Simulation summary

crystal  space group  case  expt.  theory  remark  result
ZrTi3O8  Cmmm  (100) surface, 9.7 Å film  -  HSE  -  calculated Eg 3.08 eV
Ga2Al3P2As3  Imm2  -  -  GGA-PBE  -  E_f -0.48 eV per atom
FeSb(11-20) surface  P63/mmc  slab thickness = 8.0 Å  -  GGA-PBE  -  work function φ 4.46 eV
WMoSi4(001) surface  I41/amd  slab thickness = 7.8 Å  -  GGA-PBEsol  -  work function φ 4.45 eV
ScAlN2  R-3m  substitutional Hf impurity at the Sc site (Hf_Sc), +2% (0001) biaxial strain ({111} of the parent cubic lattice), 1 out of 8 replaced  -  PET-MAD-S 1.6 (machine-learned potential)  -  substitution energy E_sub 0.24 eV
AlN(10-10) surface  -  slab thickness = 10.8 Å  AlN (wurtzite, P63mc): electron affinity = 1.9 eV (298 K)  PBE+D3  -  electron affinity 2.97 eV
CsCl-type PdCu(110) surface  -  slab thickness = 18.8 Å  -  GGA-PBEsol  -  work function φ 5.17 eV
Ac2O2BrCl  P4mm  substitutional I impurity at the Cl site (I_Cl), sublattice concentration 1/4  -  LDA  doubtful: it includes the strain energy of another functional's geometry  substitution energy E_sub 1.28 eV
La2O3  P6/mmm  substitutional F impurity at the O site (F_O), sublattice concentration 1/18  -  SevenNet-l3i5 (machine-learned potential)  -  substitution energy E_sub -1.07 eV
CaSb2  P21/m  neutral Sb vacancy (V_Sb) (8-fold site), 24-atom cell, Sb-rich growth conditions  -  GGA-PBEsol  doubtful  formation energy 0.97 eV
greenockite (CdS)  -  (11-20)-oriented surface, slab thickness = 8.3 Å  CdS (P63mc): ionisation energy = 7.26 eV (photoemission)  GGA-PBEsol  -  E_vac − E_VBM 6.13 eV
TiSnAs2Te2  Imm2  -  -  PET-OMAD-S (machine-learned potential)  without LO-TO splitting  ω_max(Γ) 242 cm-1
MgPbI4  P-3m1  neutral Pb vacancy, 24-atom cell, from the pure elements  -  LDA  doubtful: it includes the strain energy of another functional's geometry  formation energy 3.38 eV
AgAl  P2/m  substitutional Au impurity at the Ag site (Au_Ag) (next to 10 Ag and 2 Al), sublattice concentration 1/16  -  PET-MAD-S 1.6 (machine-learned potential)  -  substitution energy E_sub -0.31 eV
CsKAgBiI5Br  Imm2  -  -  GGA-PBEsol  -  mean interatomic distance between iodine and its 2 nearest neighbouring atoms 2.976 Å
B1 GeC(001) surface  -  slab thickness = 6.5 Å  -  r²SCAN  -  density of states within about 0.2 eV of the Fermi energy 0.422 states/eV per atom
Sr4Bi3  I-43d  -  -  GGA-PBE  doubtful: the average over energy may be far from the value at the Fermi level itself, and can even change the other way  density of states within about 0.4 eV of the Fermi energy 0.556 states/eV per atom
ZrAs2(010) surface  Pnma  slab thickness = 5.5 Å  -  LDA  -  calculated Eg 0.00 eV
WMo(100) surface  Cmmm  slab thickness = 9.4 Å  -  GGA-PBEsol  -  work function φ 4.13 eV
BaSrPI  R3m  -  -  MACE-MPA-0 (machine-learned potential)  -  V/N 37.6 A^3/atom
VSe2  P-3m1  sheet, 1 layer  -  LDA  -  density of states within about 0.2 eV of the Fermi energy 0.867 states/eV per atom
NbSe2  R-3m  nanosheet, 1 monolayer  -  PBE+D3(BJ)  -  density of states within about 0.2 eV of the Fermi energy 0.691 states/eV per atom
PAsO4  Pnma  nanosheet, 2-layer stack  -  rev-vdW-DF2  doubtful  effective mass of electrons 1.07 m₀
Y2Se3  R-3m  -  -  PET-OMat-S+D3(BJ) (machine-learned potential)  -  V/N 27.6 A^3/atom